Simulation summary

We ran PBE on SnSi₇C₈ (R3m, no. 160) (+2% equibiaxial strain in (0001)) and found that its average volume per atom is 11.6 Å^3/atom.

When GaInAsBi (Pmm2, no. 25) is calculated with PET-OMat-S (machine-learned potential), the average volume per atom is 31.6 Å^3/atom.

When CrTa2CN2 (Imm2) is calculated with MACE-MPA-0 (machine-learned potential), the average volume per atom is 10.1 Å^3/atom.

We ran PBE on orthorhombic ZnSnN₂ (Pna2₁, no. 33) and found that its average volume per atom is 13.9 Å^3/atom.

We ran PBE on Hf5Nb3N8 (P2/m) (-1.5% uniaxial strain along [100]) and found that its average volume per atom is 11.3 Å^3/atom.

When K₂Li₂AsBr (R3m, no. 160) (under 0.5 GPa) is calculated with PBEsol, the average volume per atom is 31.5 Å^3/atom.

When LuSnPBr (R3m, no. 160) is calculated with rVV10, the average volume per atom is 28.0 Å^3/atom.

We ran PBE on PtNiGeSi (Pmn2₁, no. 31) and found that its average volume per atom is 14.7 Å^3/atom.

We ran PET-OMat-S (machine-learned potential) on In₄AlN₃Sb₂ (R3m, no. 160) and found that its average volume per atom is 20.6 Å^3/atom.

When Pb2ZrTiO6 (I4/m) (+3% biaxial strain in the (001) plane) is calculated with PBEsol, the average volume per atom is 13.5 Å^3/atom.

When ZrWMo₂N₄ (P2/m, no. 10) (uniaxial strain ∥ [010]: +1.5%) is calculated with r²SCAN, the average volume per atom is 10.6 Å^3/atom.

We ran PET-OMat-S (machine-learned potential) on Ti₂SiGe (Pmmm, no. 47) and found that its average volume per atom is 15.5 Å^3/atom.

We ran r²SCAN on MgZnAsCl (P3m1) (at 4.5 GPa) and found that its average volume per atom is 21.7 Å^3/atom.

We ran MACE-MPA-0 (machine-learned potential) on La₄Zr₃O₁₂ (R3̄, no. 148) and found that its average volume per atom is 14.1 Å^3/atom.

We ran r²SCAN on Si-III and found that its average volume per atom is 18.4 Å^3/atom. In the lab, Si (Ia-3) shows a volume of 18.26 Å³/atom (diffraction).

We ran SevenNet-0 (machine-learned potential) on ferroelectric LiNbO₃ (R3c, no. 161) and found that its average volume per atom is 11.1 Å^3/atom. Experiment gives LiNbO3 (R3c) a volume of 10.55 Å³/atom (diffraction).

We ran PBE on BaSb₂O₆ (P3̄1m, no. 162) and found that its average volume per atom is 16.3 Å^3/atom. Measurements on it find a volume of 15.59 Å³/atom (294 K, diffraction).

We ran PBEsol on GeSiO₄ (I4̄, no. 82) (-2% equibiaxial strain in (001)) and found that its average volume per atom is 15.0 Å^3/atom.

When As (Cmce, no. 64) is calculated with PBE+D3(BJ), the average volume per atom is 21.7 Å^3/atom. When As (Cmce) is measured, the volume is 22.43 Å³/atom (diffraction).

When CsCl-type ScRu (-1.5% equibiaxial strain in (001)) is calculated with CHGNet 0.3.0 (machine-learned potential), the average volume per atom is 16.4 Å^3/atom. In the lab, unstrained ScRu (Pm-3m) shows a volume of 16.43 Å³/atom (diffraction).

We ran PET-OMat-S (machine-learned potential) on delafossite CuInO₂ (R3̄m, no. 166) (-1% equibiaxial strain in (101̄0)) and found that its average volume per atom is 14.1 Å^3/atom. When unstrained CuInO2 (R-3m) is measured, the volume is 13.60 Å³/atom (diffraction).

We ran PET-MAD-S 1.6+D3(BJ) (machine-learned potential) on LiH (Fm-3m) (+2% uniaxial strain along [111]) and found that its average volume per atom is 7.8 Å^3/atom. As measured, unstrained LiH (Fm-3m) has a volume of 8.45 Å³/atom (diffraction).

We ran PBE on GdCo₂Si₂ (I4/mmm, no. 139) (uniaxial strain ∥ [001]: -1.2%) and found that its average volume per atom is 14.8 Å^3/atom.

We ran PBEsol on Hf₂Ag (I4/mmm, no. 139) and found that its average volume per atom is 19.8 Å^3/atom.

When CsAu (Pm-3m) (-1.5% uniaxial strain along [111]) is calculated with PET-OMAD-S (machine-learned potential), the average volume per atom is 35.7 Å^3/atom. Experiment gives unstrained CsAu (Pm-3m) a volume of 38.71 Å³/atom (diffraction).

We ran MACE-MPA-0 (machine-learned potential) on InPbTe₂ (P4/mmm, no. 123) and found that its average volume per atom is 33.5 Å^3/atom.

When V₃GeS₄O (P6̄m2, no. 187) is calculated with PBE, the average volume per atom is 17.2 Å^3/atom.

We ran PBEsol on Mn₂OTe (R3̄m, no. 166) and found that its average volume per atom is 15.1 Å^3/atom.

When InCuO (Cmme) is calculated with PBEsol, the average volume per atom is 16.8 Å^3/atom.

We ran PBE+D3(BJ) on Sb₂Te₃ (C2/c, no. 15) and found that its average volume per atom is 29.8 Å^3/atom. In experiments on Sb2Te3 (R-3m), the volume is 31.97 Å³/atom (302 K, diffraction).

When YSc3Al2N6 (C2) (-1% biaxial strain in the (001) plane) is calculated with MACE-MPA-0 (machine-learned potential), the average volume per atom is 10.9 Å^3/atom.

We ran MACE-MPA-0 (machine-learned potential) on La₂Ru₆InSi₃ (Pmm2, no. 25) (uniaxial strain ∥ [001]: -3%) (remark: doubtful: it relaxed to a cell whose proportions differ from the given one's by over 8%) and found that its average volume per atom is 18.1 Å^3/atom.